rhombohedral ordered Cd0.5Zn0.5S0.75Te0.25 (R3m) by MACE-MPA-0 (machine-learned potential) => volume per atom 25.3 Å3/atom
orthorhombic MoPt5 (Cmmm) by DFT (r2SCAN) => volume per atom 15.3 Å3/atom
orthorhombic BiTaO4 (bismuth tantalate) (Cmc2_1) by DFT (PBEsol) => volume per atom 13.8 Å3/atom; vs lab value: BiTaO4 (Pnna): volume 13.72 Å³/atom (diffraction)
monoclinic CsRbCdMg2O4 (Cm) by DFT (r2SCAN) => volume per atom 17.0 Å3/atom
rock-salt hafnium nitride by OFR2 => volume per atom 11.4 Å3/atom; vs lab value: volume 11.53 Å³/atom (diffraction)
B2 ScPd by DFT (r2SCAN) => volume per atom 17.9 Å3/atom; vs lab value: volume 17.69 Å³/atom (diffraction)
orthorhombic ordered Sc0.25Al0.75N (Amm2) by SOGGA => volume per atom 11.4 Å3/atom
cubic KMgRhH6 (F-43m) by mBEEF => volume per atom 10.7 Å3/atom
trigonal InGa5Sb6 (P3m1) by DFT (r2SCAN) => volume per atom 29.9 Å3/atom
hexagonal ordered ZrSb0.5P0.5 (P6_3/mmc) by DFT (r2SCAN) => volume per atom 21.3 Å3/atom
monoclinic ordered TaWSe3Te0.5S0.5 (Cm) by rVV10 => volume per atom 22.5 Å3/atom
marcasite iridium pernitride by SCAN+rVV10 => volume per atom 9.0 Å3/atom
monoclinic ordered CaOBr0.25Cl0.75 (Cm) by r²SCAN+D3(BJ) => volume per atom 19.8 Å3/atom
hexagonal LaFCl2 (P6_3/mmc) by HSE06+D3 => volume per atom 24.5 Å3/atom
Cd4SSe2Te (Cm) by Stillinger-Weber (force field) => volume per atom 28.4 Å3/atom
scheelite-type zirconium germanate, -1.6% isotropic strain within the (100) plane by rigid-ion Morse (force field) => volume per atom 10.3 Å3/atom; vs lab value: unstrained ZrGeO4 (I41/a): volume 10.41 Å³/atom (diffraction)
rhombohedral Cs3Au3P2 (R-3m) by PET-OMat-S (machine-learned potential) => volume per atom 34.1 Å3/atom
monoclinic ordered CsSn0.5Ge0.5FBr2 (Pm) by hybrid DFT (HSE06) => volume per atom 32.4 Å3/atom
rhombohedral ordered Cd0.4Zn0.6Se0.6Te0.4 (R3m), -0.5% isotropic strain within the (11-20) plane by hybrid DFT (HSE06) => volume per atom 27.6 Å3/atom
monoclinic Rb4NbO4 (C2/m) by MACE-MPA-0 (machine-learned potential) => volume per atom 23.7 Å3/atom
rhombohedral TlScF6 (R-3), uniaxial strain ε = +1.2% along [0001] by PET-MAD-S 1.6 (machine-learned potential) => volume per atom 15.2 Å3/atom
CoSn2 (I4/mcm) by SevenNet-0 (machine-learned potential) => volume per atom 18.6 Å3/atom; vs lab value: volume 18.42 Å³/atom (diffraction)
SrB2PtO6 (R-3), at 8 GPa by DFT (r2SCAN) => volume per atom 10.9 Å3/atom
isoferroplatinum (FePt3) by hybrid DFT (HSE06) (remark: not the ground state) => volume per atom 14.7 Å3/atom; vs lab value: volume 14.42 Å³/atom (diffraction)